DFT results

Q: What does DFT-HSE06 give for Sr2HgP2 in #72?
A: The computed band gap is 1.04 eV.

Q: What does DFT-PBEsol give for InBPSb in #160 (pressure: 3 GPa)?
A: The computed band gap is 0.32 eV.

Task: estimate the DFT-r2SCAN result for ordered InAs0.25P0.75 in #215.
Answer: computed band gap 0.78 eV

Task: estimate the DFT-r2SCAN result for Ga2AlP3 in Cmc21 (Cmc21 order with 33% unlike pairs).
Answer: computed band gap 1.94 eV

Task: estimate the HSE06@PBE result for BaSr2Cl6 in #174 (ε_biax = -3% in the (0001) plane).
Answer: computed band gap 6.16 eV

Task: estimate the DFT-PBEsol result for Na4TiSiF12 in #166.
Answer: computed band gap 5.06 eV

When BaO (Fm-3m) is measured, the band gap is 3.9 eV.
Task: estimate the GW (G0W0@LDA) result for NaCl-type baria.
Answer: computed band gap 3.44 eV

Q: What does HSE06@PBE give for ordered W0.25Mo0.75Se3 in #6 (remark: doubtful: the step to a band edge, which was taken from another method's bands, may not hold here)?
A: The computed band gap is 0.83 eV.

Task: estimate the PW91 result for ZrTe2 in P-3m1 (+3% biaxial strain in the (0001) plane, other dimensions held).
Answer: computed band gap 0.00 eV

Task: estimate the r2SCAN+D3(BJ) result for ordered GaSe0.5S0.5 in #186 (under biaxial strain of -1.5% in the (0001) plane, other dimensions fixed).
Answer: computed band gap 1.74 eV

Q: What does DFT-PBEsol give for a sheet of ZrSnSe2Te2 (+3% biaxial strain in its plane)?
A: The computed band gap is 0.00 eV.

Task: estimate the DFT-PBE result for LuGa3O6 in #146.
Answer: computed band gap 2.58 eV

Task: estimate the DFT-PBEsol result for Ti5Nb2NiSi8 in #6 (under biaxial strain of +2% in the (001) plane, other dimensions fixed).
Answer: computed band gap 0.00 eV

Task: estimate the RPBE result for LaMnFeGe2 in #119 (remark: doubtful).
Answer: computed band gap 0.00 eV

Q: What does DFT-HSE06 give for Sr2PbTiO6 in #99 (+4.5% shear, axes [110] and [001])?
A: The computed band gap is 1.91 eV.

Q: What does DFT-PBEsol give for ordered Ba0.5Sr0.5F2 in #123 (ε_biax = +2% in the (100) plane)?
A: The computed band gap is 6.20 eV.

Measurements on SnO (P4/nmm) find a band gap of 0.7 eV (indirect, optical absorption).
Task: estimate the GW (G0W0@PBE) result for SnO (tin(II) oxide) in #36.
Answer: computed band gap 1.69 eV

Q: What does PBEsol+D3(BJ) give for InAl5N6 in #8 (under uniaxial strain of -1.5% in the [100] direction)?
A: The computed band gap is 2.70 eV.

Q: What does DFT-PBEsol give for Mg5Zn2O7 in #12 (ε_biax = -1.5% in the (100) plane)?
A: The computed band gap is 2.83 eV.

Measurements on unstrained TlInS2 (C2/c) find a band gap of 2.2 eV (indirect).
Task: estimate the B3LYP result for thallium indium sulfide-III in #194 (under biaxial strain of +2% in the (11-20) plane, other dimensions fixed).
Answer: computed band gap 1.35 eV

Task: estimate the HSEsol result for Ga3PAs2 in P3m1.
Answer: computed band gap 1.29 eV

Task: estimate the DFT-PBEsol result for YSc2GaN4 in #8 (pressure: 4 GPa).
Answer: computed band gap 0.51 eV

Task: estimate the DFT-PBEsol result for Cu2GeHfO4 in P-3m1.
Answer: computed band gap 0.00 eV

Experiment gives ZrS2 (1T octahedral layered, P-3m1) a band gap of 1.68 eV.
Q: What does DFT-PBE give for ZrS2 (zirconium disulphide) in #225?
A: The computed band gap is 0.00 eV.